Calculated properties

Q: What does PET-OMat-S (machine-learned potential) give for tetragonal VPd2Zn (P4/mmm)?
A: The Hill shear modulus is 68.57 GPa, the Young's modulus E in the Hill approximation is 180.6 GPa, the C11 is 274.1 GPa, the C12 is 82.68 GPa, the C13 is 135.8 GPa and the C33 is 223.5 GPa.

Q: What does HISS+SOC give for monoclinic NbAs2 (niobium diarsenide) (C2/m) (+1.5% equibiaxial strain in (100))?
A: The strain energy Es is 7.550 meV atom⁻¹ and the mean in-plane normal stress in the tension-positive convention is 4.373 GPa.

Task: estimate the PBEsol result for rhombohedral Y2Sc3In2N7 (R3m) (-1.5% equibiaxial strain in (0001)).
Answer: strain energy Es 7.595 meV atom⁻¹ and mean in-plane normal stress in the tension-positive convention -6.676 GPa

Q: What does PBEsol give for tetragonal Cu2HgPbSe4 (I-42m)?
A: The lowest zone-centre optic mode frequency (negative when imaginary) is 38.73 1/cm.

Q: What does OFR2 give for MgAgCuIn (F-43m)?
A: The density of states within about 0.2 eV of the Fermi energy is 0.205 states/eV per atom and the avg. Fermi velocity vF is 13.63 10⁵ m/s.

Task: estimate the r2SCAN result for orthorhombic Ag3Sn (+2% biaxial strain in (001), no Poisson relaxation).
Answer: average nearest-neighbour interatomic distance 2.975 Å, shortest Ag–neighbor distance in the first coordination shell 2.972 Å and maximum distance from Ag to its first-shell neighbors 3.072 Å

Task: estimate the GW (G0W0 from HSE06) result for GeSi3 (Cmcm).
Answer: theoretical direct gap Eg,dir 1.292 eV

Task: estimate the HSE06 result for tetragonal PdCuGa2 (P4/mmm).
Answer: lowest zone-centre optic mode frequency (negative when imaginary) 66.79 1/cm

Task: estimate the HISS+SOC result for hexagonal YPtSn (P63mc).
Answer: theoretical band-gap energy 0.00 eV

Q: What does HSE06 give for Rh4Co (I4/m)?
A: The volume is 13.5 A^3/atom.

Q: What does PBEsol give for rhombohedral Mg3Zr2 (R-3m)?
A: The lowest zone-centre optic mode frequency (negative when imaginary) is 63.99 1/cm.

Q: What does r2SCAN-L give for Pd3Hg (I4/mmm) (on the lattice of Pd3In)?
A: The density of states within about 0.2 eV of the Fermi energy is 0.970 states/eV per atom and the avg. Fermi velocity vF is 2.010 10⁵ m/s.

Q: What does MS-PBEl give for trigonal VWSe2Te2 (P3m1) (in the TaWSe2Te2 lattice)?
A: The density of states within about 0.2 eV of the Fermi energy is 0.124 states/eV per atom, the spin polarization near the Fermi level is 53.22 % and the largest on-site spin moment is 1.141 μB.

Task: estimate the r2SCAN result for monoclinic gallium oxide (-4.5% equibiaxial strain in (001)) (remark: without LO-TO splitting).
Answer: highest-frequency Γ mode without LO–TO splitting 778 1/cm
Experiment gives unstrained Ga2O3 (monoclinic beta, C2/m) a highest zone-centre phonon of 766.7 cm⁻¹ (single crystal, 300 K, Raman scattering).

Q: What does LDA+SOC give for hexagonal La2Zn3Cd (P-6m2)?
A: The density of states within about 0.4 eV of the Fermi energy is 0.924 states/eV per atom.

Task: estimate the r2SCAN result for Mg3Zn3S4Te2 (P3m1).
Answer: volume 24.2 A^3/atom